With r2SCAN+U, we obtain for CaFe2TeO6 [Cmc21] a theoretical least direct gap of 2.81 eV. Calculations on SbSI [P3m1, no. 156] with HSE06 yield a theoretical least direct gap of 2.03 eV and a theoretical band gap with spin-orbit coupling of 1.52 eV. In experiments on SbSI (phase not stated), the smallest direct gap is 2.03 eV (thermoabsorption) and the optical gap is 1.95 eV (single crystal, light polarized perpendicular to spontaneous polarization, optical absorption). Calculations on CsPbSn [I4̄2m, no. 121] with HSE06 yield a theoretical least direct gap of 0.83 eV and a theoretical band gap with spin-orbit coupling of 0.49 eV. With HSE06, we obtain for Rb₄WS₅ [P2₁, no. 4] a theoretical least direct gap of 1.53 eV and a theoretical band gap with spin-orbit coupling of 1.39 eV. Calculations on CuSiO₃ [Pnma, no. 62] with HSE06 yield a theoretical least direct gap of 4.14 eV. Experimentally, CuSiO3 (dehydrated dioptase, R-3) has a band gap of 3.52 eV (powder, 300 K, UV-VIS reflectance). With HSE06, we obtain for Ag₅Fe₃F₁₄ [R3̄m, no. 166] a theoretical least direct gap of 2.25 eV. With HSE06, we obtain for Sr3Sc2Si3O12 [Ia-3d] a theoretical least direct gap of 5.51 eV. Calculations on ZnGaAlAs₂Se [Pmn2₁, no. 31] with HSE06 yield a theoretical least direct gap of 1.87 eV, a density of 4.70 g/cm³ and an energy above competing phases of 6 meV/atom. With HSEsol, we obtain for Fr₂InCmCl₆ [Fm3̄m, no. 225] a theoretical least direct gap of 3.66 eV, a density of 4.62 g/cm³ and an energy above competing phases of 44 meV/atom. Calculations on ZnGa₂TiO₆ [R3̄m, no. 166] with r²SCAN yield a theoretical least direct gap of 0.17 eV. With HSE06, we obtain for Ba₅Ti₂Tc₂O₁₃ [Cmcm, no. 63] a theoretical least direct gap of 1.97 eV. With HSE06+D3, we obtain for AgInO(AsO₄) [P1̄, no. 2] a theoretical least direct gap of 2.27 eV and a density of 6.11 g/cm³. Calculations on CsRb₂Au₃Bi₂ [R3̄m, no. 166] with HSE06 yield a theoretical least direct gap of 1.57 eV and a theoretical band gap with spin-orbit coupling of 1.27 eV. With HSE06, we obtain for CuAlNF [I4̄2d, no. 122] a theoretical least direct gap of 2.42 eV. With HSE06, we obtain for Na₄CaCd₃Zr₂O₁₀ [P1̄, no. 2] a theoretical least direct gap of 4.27 eV, a density of 5.26 g/cm³ and an energy above competing phases of 22 meV/atom. Calculations on Sb₂B₄O₅F₈ [P1, no. 1] with HSE06 yield a theoretical least direct gap of 6.65 eV.